DFT results

Al7As4Sb3 (Imm2), neutral Al vacancy (site 1 of 4), 28-atom cell / SOGGA / calculated largest eigenvalue gap in the neighborhood of the Fermi level: 0.253 eV / calculated HOMO-LUMO gap: 0.000 eV [experiment: Al7As4Sb3 (alloy, F-43m): band gap 1.64 eV (film, photocurrent spectrum)]
tetragonal Pt<sub>2</sub>Ru (I4/mmm, no. 139) / hybrid DFT (HSE06) / DOS near E<sub>F</sub> (about ±0.2 eV): 0.924 states/eV per atom / avg. Fermi velocity v<sub>F</sub>: 5.269 10⁵ m/s